Calculations on MgAg₅ (P3̄m1, trigonal) with DFT (PBE) yield a computed band-gap energy of 0.00 eV.
Experimentally, LiMgN (alloy, Fm-3m) has a band gap of 3.2 eV (photoacoustic spectroscopy). With hybrid DFT (HSE06), we obtain for LiMgN (Pnma, orthorhombic) a computed band-gap energy of 3.48 eV.
Calculations on Pa₂Pd₂Bi (P4/mbm, tetragonal) with r2SCAN+rVV10 yield a computed band-gap energy of 0.00 eV.
Experimentally, PdSbTe (cobaltite type) has a superconducting temperature of 1.2 K (approximate). With anisotropic Eliashberg theory in PBEsol, we obtain for PdSbTe (P2₁3, cubic) a T_c (aniso. Eliashberg) of 0.1 K.
With hybrid DFT (HSE06), we obtain for MoO₂F₂·H₂O (P2₁/m, monoclinic) a computed E_g (direct) of 5.29 eV.
Calculations on ZnBe₄Se₅ (I4̄m2, tetragonal) (temperature: 300, bands: hse06, carriers: holes, doping: 19) with strained cells' levels (r2SCAN, without spin-orbit coupling) yield a valence-band deformation potential of 3.1 eV.
With PBEsol, for the best-conducting or the mean polarisation, we obtain for SrPb₅Sn₂ (I4/mmm, tetragonal) (wavelength: 532, thickness: 10) an energy of the lowest-lying plasmon mode for the most conducting or the mean polarization of 12.30 eV.
With r2SCAN+rVV10, we obtain for BaCdPb (P63/mmc) a total magnetic moment per atom of 0.00 μB/atom.
With r2SCAN+rVV10, we obtain for BaCuTe2 (P4/nmm) a total magnetic moment per atom of 0.00 μB/atom.
With DFT (r2SCAN), we obtain for CoPtO₂ (R3̄m, rhombohedral) a mean atomic volume of 10.2 Å³ per atom.
Calculations on Li₂TlSb (Fm3̄m, cubic) with DFT (r2SCAN) yield a mean atomic volume of 21.9 Å³ per atom.
With hybrid DFT (HSE06), we obtain for LiN3 (I-4m2) a computed E_g (direct) of 5.55 eV.